Compound, Symmetry, Case, Theory, Remark, Result, measured
CdInSbTe, R3m, temperature: 300, HSE06, -, lattice thermal conductivity in its best direction at 300 K by the Boltzmann equation in HSE06 6.72 W/(m K); mean lattice thermal conductivity with one isotope of each element at 300 K by the Boltzmann equation in HSE06 6.61 W/(m K); share of the heat-carrying phonons' scattering that is by four-phonon collisions at 300 K by the Boltzmann equation in HSE06 18.6 %; free path beyond which half of the heat is carried at 300 K by the Boltzmann equation in HSE06 138.6 nm; lattice thermal conductivity along a at 300 K by the Boltzmann equation in HSE06 6.72 W/(m K); lattice thermal conductivity along b at 300 K by the Boltzmann equation in HSE06 6.72 W/(m K), -
wolframite InTaO4, P2/c, -, HSE06, -, lattice thermal conductivity in its best direction at 300 K by the Boltzmann equation in HSE06 15.38 W/(m K), -
Ba2CuTeO6, I4/mmm, "temperature: 300, grain: 20", HSE06, without scattering by spins, lattice thermal conductivity in its best direction at 300 K by the Boltzmann equation in HSE06 3.94 W/(m K); mean lattice thermal conductivity with one isotope of each element at 300 K by the Boltzmann equation in HSE06 3.21 W/(m K); lattice thermal conductivity along a at 300 K by the Boltzmann equation in HSE06 3.94 W/(m K); lattice thermal conductivity along b at 300 K by the Boltzmann equation in HSE06 3.94 W/(m K); lattice thermal conductivity along c at 300 K by the Boltzmann equation in HSE06 1.70 W/(m K), -
MgZnS2, P-4m2, temperature: 300, HSE06, -, lattice thermal conductivity in its best direction at 300 K by the Boltzmann equation in HSE06 18.71 W/(m K); mean lattice thermal conductivity with one isotope of each element at 300 K by the Boltzmann equation in HSE06 18.40 W/(m K); share of the heat-carrying phonons' scattering that is by four-phonon collisions at 300 K by the Boltzmann equation in HSE06 9.0 %; free path beyond which half of the heat is carried at 300 K by the Boltzmann equation in HSE06 90.8 nm; lattice thermal conductivity along a at 300 K by the Boltzmann equation in HSE06 18.71 W/(m K); lattice thermal conductivity along b at 300 K by the Boltzmann equation in HSE06 18.71 W/(m K), -
Ra5Ta4O15, P-3m1, temperature: 300, HSE06, -, lattice thermal conductivity in its best direction at 300 K by the Boltzmann equation in HSE06 2.56 W/(m K); mean lattice thermal conductivity with one isotope of each element at 300 K by the Boltzmann equation in HSE06 2.30 W/(m K); share of the heat-carrying phonons' scattering that is by four-phonon collisions at 300 K by the Boltzmann equation in HSE06 8.0 %; free path beyond which half of the heat is carried at 300 K by the Boltzmann equation in HSE06 18.0 nm; lattice thermal conductivity along a at 300 K by the Boltzmann equation in HSE06 2.56 W/(m K); lattice thermal conductivity along b at 300 K by the Boltzmann equation in HSE06 2.56 W/(m K), -
SrNi2F6, P-31m, temperature: 300, HSE06, without scattering by spins, lattice thermal conductivity in its best direction at 300 K by the Boltzmann equation in HSE06 5.52 W/(m K); mean lattice thermal conductivity with one isotope of each element at 300 K by the Boltzmann equation in HSE06 5.03 W/(m K); lattice thermal conductivity along a at 300 K by the Boltzmann equation in HSE06 5.52 W/(m K); lattice thermal conductivity along b at 300 K by the Boltzmann equation in HSE06 5.52 W/(m K); lattice thermal conductivity along c at 300 K by the Boltzmann equation in HSE06 3.99 W/(m K), -
ZnAlON, Pca21, temperature: 300, HSE06, -, lattice thermal conductivity in its best direction at 300 K by the Boltzmann equation in HSE06 32.36 W/(m K); mean lattice thermal conductivity with one isotope of each element at 300 K by the Boltzmann equation in HSE06 29.82 W/(m K); share of the heat-carrying phonons' scattering that is by four-phonon collisions at 300 K by the Boltzmann equation in HSE06 4.4 %; free path beyond which half of the heat is carried at 300 K by the Boltzmann equation in HSE06 312.3 nm; lattice thermal conductivity along a at 300 K by the Boltzmann equation in HSE06 28.92 W/(m K); lattice thermal conductivity along b at 300 K by the Boltzmann equation in HSE06 24.72 W/(m K), -
Sc7In3N2, I4/mmm, temperature: 300, HSE06, "without scattering by electrons; metallic, and in good metals electrons carry most of the heat; the lattice part leaves out scattering by electrons, so may be too high", lattice thermal conductivity in its best direction at 300 K by the Boltzmann equation in HSE06 12.05 W/(m K); mean lattice thermal conductivity with one isotope of each element at 300 K by the Boltzmann equation in HSE06 9.04 W/(m K); lattice thermal conductivity along a at 300 K by the Boltzmann equation in HSE06 12.05 W/(m K); lattice thermal conductivity along b at 300 K by the Boltzmann equation in HSE06 12.05 W/(m K); lattice thermal conductivity along c at 300 K by the Boltzmann equation in HSE06 2.95 W/(m K), -
MgB4, Pnma, temperature: 300, HSE06, -, lattice thermal conductivity in its best direction at 300 K by the Boltzmann equation in HSE06 17.83 W/(m K); mean lattice thermal conductivity with one isotope of each element at 300 K by the Boltzmann equation in HSE06 16.30 W/(m K); share of the heat-carrying phonons' scattering that is by four-phonon collisions at 300 K by the Boltzmann equation in HSE06 9.1 %; free path beyond which half of the heat is carried at 300 K by the Boltzmann equation in HSE06 31.0 nm; lattice thermal conductivity along a at 300 K by the Boltzmann equation in HSE06 13.16 W/(m K); lattice thermal conductivity along b at 300 K by the Boltzmann equation in HSE06 17.83 W/(m K), -
chalcopyrite CuGaTe2, -, temperature: 300, HSE06, -, lattice thermal conductivity in its best direction at 300 K by the Boltzmann equation in HSE06 10.26 W/(m K); mean lattice thermal conductivity with one isotope of each element at 300 K by the Boltzmann equation in HSE06 10.09 W/(m K); share of the heat-carrying phonons' scattering that is by four-phonon collisions at 300 K by the Boltzmann equation in HSE06 15.0 %; free path beyond which half of the heat is carried at 300 K by the Boltzmann equation in HSE06 160.5 nm; lattice thermal conductivity along a at 300 K by the Boltzmann equation in HSE06 9.73 W/(m K); lattice thermal conductivity along b at 300 K by the Boltzmann equation in HSE06 9.73 W/(m K), thermal conductivity = 7.4 W/(m K) (300 K)
chalcopyrite ZnSiAs2, -, temperature: 300, HSE06, -, lattice thermal conductivity in its best direction at 300 K by the Boltzmann equation in HSE06 21.18 W/(m K); mean lattice thermal conductivity with one isotope of each element at 300 K by the Boltzmann equation in HSE06 21.84 W/(m K); share of the heat-carrying phonons' scattering that is by four-phonon collisions at 300 K by the Boltzmann equation in HSE06 9.3 %; free path beyond which half of the heat is carried at 300 K by the Boltzmann equation in HSE06 268.2 nm; lattice thermal conductivity along a at 300 K by the Boltzmann equation in HSE06 21.18 W/(m K); lattice thermal conductivity along b at 300 K by the Boltzmann equation in HSE06 21.18 W/(m K), thermal conductivity = 14 W/(m K) (298 K)
wurtzite GaP, P63mc, temperature: 300, HSE06, -, lattice thermal conductivity in its best direction at 300 K by the Boltzmann equation in HSE06 116.26 W/(m K); mean lattice thermal conductivity with one isotope of each element at 300 K by the Boltzmann equation in HSE06 125.85 W/(m K); share of the heat-carrying phonons' scattering that is by four-phonon collisions at 300 K by the Boltzmann equation in HSE06 20.0 %; free path beyond which half of the heat is carried at 300 K by the Boltzmann equation in HSE06 1182.2 nm; lattice thermal conductivity along a at 300 K by the Boltzmann equation in HSE06 116.26 W/(m K); lattice thermal conductivity along b at 300 K by the Boltzmann equation in HSE06 116.26 W/(m K), "GaP (F-43m): thermal conductivity = 110 W/(m K) (298 K, undoped)"